formula, space group, case, lab value, method, remark, result
delafossite CuAlO2, R-3m, "+1.5% biaxial strain in the (10-10) plane, other dimensions held", -, PET-OMat-S (machine-learned potential), -, "energy relative to the unstrained cell 6.671 meV/atom; mean in-plane stress, positive in tension 6.697 GPa"
Cs₃KRb₂Au₃Cl₃, Cm, -, -, DFT-PBEsol, -, formation energy -1.03 eV/atom
wurtzite CdS, -, -, "thermal conductivity 20 W/(m K) (283 K, handbook value), thermal conductivity 14 W/(m K) (greenockite, in the basal plane), thermal conductivity 0.2 W/(cm K) (wurtzite, along c)", DFT-r2SCAN, -, mean lattice thermal conductivity at 300 K 14.75 W/(m K); lattice thermal conductivity across the c axis at 300 K 14.61 W/(m K); lattice thermal conductivity along the c axis at 300 K 15.03 W/(m K); mean lattice thermal conductivity at 300 K with a single isotope of each element 15.54 W/(m K)
GaAlN2, R3m, +1% uniaxial strain along [11-20], -, r²SCAN+D3(BJ), -, volume 11.1 Å³/atom
Ba₂SbO₆, Fm3̄m, -, -, DFT-PBEsol, "doubtful: a missing or small moment may come from starting with too little spin, or none", density of states within about 0.2 eV of the Fermi level 1.421 states/eV per atom
Ge5SnS5Te, P3m1, "-3.6% biaxial strain in the (0001) plane, other dimensions held", -, rVV10, without LO-TO splitting, highest zone-center phonon 302 cm-1
Zr₂CrMn₂Fe, C2/m, -, -, DFT-r2SCAN, doubtful, density 6.958 g/cm³; mean distance to the nearest neighbour 2.671 Å; lattice constant a 8.686 Å; lattice constant b 5.255 Å; lattice constant c 5.037 Å; β of the conventional cell 123.8 °
HgGaF₄, P1̄, -, -, HSE06+D3(BJ), -, formation energy -2.21 eV/atom
AgAuCl₄, C2/c, "(001) biaxial strain, ε = +2%", unstrained AgAuCl4 (C2/c): volume 24.88 Å³/atom (diffraction), HSE06+D3(BJ), -, volume 24.4 Å³/atom
HfZrS₄, C2/m, [010] axis strained uniaxially by -3%, -, HSE12s, -, calculated smallest direct gap 1.516 eV
Sc₄Co, I4/m, "(100) biaxial strain, ε = +1%", -, MACE-MPA-0 (machine-learned potential), without LO-TO splitting, highest zone-center phonon 203 cm-1
Co₂TaSi₂, Fmmm, -, -, DFT-r2SCAN, -, volume 12.4 Å³/atom
Tl₃TaSe₄, I4̄3m, -, -, WC, -, formation energy -0.51 eV/atom
GeO2, I41/amd, -, "GeO2 (amorphous): Young's modulus 43 GPa; GeO2 (amorphous, vitreous): shear modulus 18.1 GPa (298 K)", DFT-r2SCAN, -, shear modulus (Hill average) 98.53 GPa; Young's modulus (Hill average) 254.0 GPa; elastic constant C11 388.4 GPa; elastic constant C12 93.23 GPa; elastic constant C13 141.0 GPa
InGaAl₂N₄, P4̄2m, "(110) biaxial strain, ε = +1.6%", -, PET-OMat-S (machine-learned potential), -, volume 12.4 Å³/atom
Zn2AlGa3O8, R-3m, -, -, DFT-PBEsol, -, static dielectric constant 10.7
Cs₂ZnH₄, I4/mmm, -, -, rev-vdW-DF2, -, volume 18.4 Å³/atom
Sc6ZnHg2Al3, Cmmm, -, -, DFT-HSE06, -, calculated band gap 0.00 eV
In₃GaS₃Se₃, R3, "(0001) biaxial strain, ε = -1%", -, DFT-HSE06, -, volume 22.5 Å³/atom
Sr₂CaMgO₄, I4̄m2, -, -, DFT (LDA), -, electron effective mass 0.33 m_e
Cd₃ZnSe₄, R3m, -, -, DD-r²SCANH, -, calculated smallest direct gap 1.917 eV
rock-salt SnTe, Fm3̄m, [110] axis strained uniaxially by +2%, "unstrained SnTe (cubic, Fm-3m): density 6.45 g/cm³", DFT-PBEsol, -, density 6.583 g/cm³; mean distance to the nearest neighbour 3.135 Å; shortest distance from Sn to its first shell of neighbours 3.135 Å; longest distance from Sn to its first shell of neighbours 3.149 Å; mean transverse strain -0.601 %
RhGeO4, Cmmm, -, -, DFT-PBEsol, -, volume 9.9 Å³/atom
TiNbVW, F4̄3m, under 3 GPa, -, DFT-HSE06, -, calculated band gap 0.00 eV
Cr₂Zn, I4/mmm, cell parameters taken from Cr₂Al, -, DFT-PBEsol, without LO-TO splitting, highest zone-center phonon 298 cm-1
LaYGaSi, F4̄3m, -, -, OFR2, -, calculated band gap 0.00 eV
LuHAt₂, P6₃/mmc, -, -, rVV10, -, electron effective mass 0.51 m_e
TaNO, C2/m, "+2.4% biaxial strain in the (100) plane, other dimensions held", -, PET-OMAD-S (machine-learned potential), -, "energy relative to the unstrained cell 24.55 meV/atom; mean in-plane stress, positive in tension 11.59 GPa"
TiAl5, R-3c, -, -, DFT-PBEsol, -, resistivity at 300 K 36.3 μΩ cm
SiO₂, Ibam, "ε = -3.6% along [100], all other strain components zero", "unstrained SiO2 (amorphous, fused silica): band gap 9.0 eV (298 K)", r²SCAN+D4, -, calculated band gap 6.53 eV
BiOF, P6₃mc, -, -, DFT-r2SCAN, -, formation energy -1.82 eV/atom
Mg₃PtAl₃Ge₂, P6̄2m, -, -, PET-OMAD-S (machine-learned potential), -, shear modulus (Hill average) 42.72 GPa; Young's modulus (Hill average) 109.2 GPa; elastic constant C11 136.5 GPa; elastic constant C12 52.78 GPa; elastic constant C13 56.73 GPa; elastic constant C33 130.9 GPa